Calculated properties

Q: What does PBEsol give for Cu2CdPb (Fm-3m)?
A: The theoretical density is 10.48 g cm⁻³, the average nearest-neighbor distance is 2.843 Å, the unit-cell edge length a is 6.565 Å and the average nearest-neighbor distance at the 8-coordinate Cu site is 2.843 Å.

Task: estimate the PBE result for WSi3O8 (C2/m).
Answer: bulk elastic modulus 263 GPa

Q: What does PBEsol give for tetragonal PbTiO3 (P4mm) (+3.6% biaxial strain in the (100) plane)?
A: The elastic strain energy is 12.91 meV per atom and the mean biaxial stress (tension positive) is 4.450 GPa.

Task: estimate the r2SCAN result for Zr3GeO8 (Pmmm) (on the lattice of Sn3GeO8).
Answer: average nearest-neighbor distance 1.982 Å and average nearest-neighbor distance at the 6-coordinate Zr site 2.054 Å

Task: estimate the PBEsol result for WTiO4 (Cmmm) ([001] axis strained uniaxially by -0.5%).
Answer: unit-cell edge length a 6.640 Å, b-axis lattice constant 6.870 Å, unit-cell parameter c 2.826 Å, theoretical density 7.617 g cm⁻³, average nearest-neighbor distance 1.971 Å and shortest Ti nearest-neighbour distance 1.963 Å

Q: What does GFN1-xTB (tight binding) give for zincblende indium arsenide ([111] axis strained uniaxially by +0.75%)?
A: The cell volume per atom is 28.2 Å3/atom.
Experiment gives unstrained InAs (F-43m) a volume of 27.79 Å³/atom (diffraction).

Task: estimate the PBE result for Ag2In (P63/mmc) (under an applied pressure of 10 GPa).
Answer: unit-cell edge length a 4.678 Å, unit-cell parameter c 5.647 Å, theoretical density 10.26 g cm⁻³, average nearest-neighbor distance 2.742 Å, shortest In nearest-neighbour distance 2.701 Å and longest center-to-vertex distance in the In coordination polyhedron 3.048 Å

Task: estimate the WC result for RuNbO4 (Cmmm).
Answer: calculated bandgap 0.00 eV